Computed values

PbSnZr2Ba4O12 [I4/mmm], shear strain of +1.12% between the [110] and [001] directions / DFT (PBEsol) / energy relative to the unstrained cell 0.458 meV/atom / shear stress 0.889 GPa
rhombohedral WS2 / GFN1-xTB (tight binding) (remark: without LO-TO splitting) / highest zone-center phonon frequency 445 cm-1; vs experimental value: WS2 (P63/mmc): highest zone-centre phonon = 438 cm⁻¹ (at 300 K, by infrared reflectance, on a pressed pellet)
Ge3Hf3N8 [P-6] / PET-OMat-S+D3(BJ) (machine-learned potential) / volume 15 Å³/atom
zinc-blende TiC / LDA (VWN) / mean electron effective mass 0.55 m_e